Simulation summary

| formula | space group | system | expt. | method | volume [Å³ per atom] |
|---|---|---|---|---|---|
| Mo$_{8}$Cr | I4/mmm | -1% equibiaxial strain in (001) | - | r2SCAN meta-GGA | 15.0 |
| Ga5Al3P8 | R3m | - | - | PET-OMAD-S (machine-learned potential) | 20.2 |
| InGa$_{4}$NAs$_{4}$ | R3m | - | - | r2SCAN meta-GGA | 21.2 |
| α-CF$_{4}$ | - | at 2 gigapascals | CF4 (C2/c) at ambient pressure: volume = 13.32 Å³/atom (diffraction) | HSE06+D3 | 11.3 |
| NbSeSH | R3m | -1.5% uniaxial strain along [11-20] | - | PET-OMat-S+D3(BJ) (machine-learned potential) | 15.4 |
| Fe1 Pt4 Zr1 | #216 | - | - | SevenNet-0 (machine-learned potential) | 17.0 |
| Pb5CdSeTe5 | P3m1 | -2.4% biaxial strain in the (0001) plane | - | PET-OMAD-S (machine-learned potential) | 30.8 |
| SbAsTe$_{3}$ | Pm | Pm atomic arrangement with 67% mixed pairs | - | r2SCAN meta-GGA | 33.4 |
| CoNi$_{3}$Se$_{2}$S$_{2}$ | Cmm2 | - | - | DFT (PBEsol) | 16.7 |
| ScAl$_{2}$B$_{6}$ | P6/mmm | - | - | DFT (PBEsol) | 8.9 |
| Ti$_{3}$CoS$_{6}$ | R-3 | - | - | DFT (PBEsol) | 15.6 |
| LuInSn$_{2}$ | P4/nmm | - | - | HSEsol | 23.9 |
| ordered Na$_{0.75}$Li$_{0.25}$BC | P-6m2 | - | - | HSE06 hybrid DFT | 9.1 |
| ordered K$_{0.5}$Rb$_{0.5}$UO$_{3}$ | Fm-3m | under uniaxial strain of +2% in the [111] direction | - | LDA+U | 15.8 |
| BaMgYTaO$_{6}$ | F-43m | - | - | HSE06 hybrid DFT | 12.6 |
| CaAuAl | Pnma | - | - | MACE-MPA-0 (machine-learned potential) | 21.6 |
| LaSiO | R-3m | - | - | PBEsol+D3 | 19.5 |
| Mg$_{2}$NiAg | Fm-3m | - | - | SCAN | 15.6 |
| Ag$_{2}$AlFeCl$_{6}$I$_{2}$ | P1 | alternating spin-up and spin-down (010) planes | - | DFT (PBEsol) | 30.5 |
| ordered Cu$_{2}$Al$_{0.5}$In$_{0.5}$S$_{3}$ | Cm | under uniaxial strain of +2% in the [001] direction | - | r2SCAN meta-GGA | 19.1 |
| Cd2SSe | Pmmn | - | - | r2SCAN meta-GGA | 21.7 |
| Zr$_{4}$Pt$_{2}$NiPd | P1 | P1 atomic arrangement with 56% mixed pairs | - | DFT (PBEsol) | 18.0 |
| ordered Sn$_{0.4375}$Ge$_{0.4375}$Si$_{0.125}$ | P3m1 | - | - | SOGGA | 27.0 |
| Cs$_{2}$TaOBr$_{5}$ | I4mm | at 6 gigapascals | - | SG4 | 26.1 |
| MnCo4Al2Ga | Pmmm | - | - | DFT (PBEsol) | 11.3 |
| TaMo$_{3}$Se$_{7}$Te | P3m1 | - | - | r2SCAN+D3(BJ) | 21.3 |
| Fe$_{5}$Co$_{3}$PtNi | P4mm | - | - | MS2 | 11.7 |
| La$_{6}$CuAuAl$_{6}$Si$_{4}$ | P-62m | +3% equibiaxial strain in (0001) | - | SevenNet-0 (machine-learned potential) | 22.9 |
| Ba$_{3}$HfGeO$_{7}$ | I4mm | - | - | MACE-MPA-0 (machine-learned potential) | 15.3 |
| MoPd4 | I4/m | +2% biaxial strain in the (001) plane | - | r2SCAN meta-GGA | 15.1 |
| Sc$_{5}$GeSeS$_{4}$ | C2/m | - | - | HSE06 hybrid DFT | 20.2 |
| Li$_{6}$PSe$_{5}$Cl | F-43m | - | - | DFT (PBEsol) | 23.5 |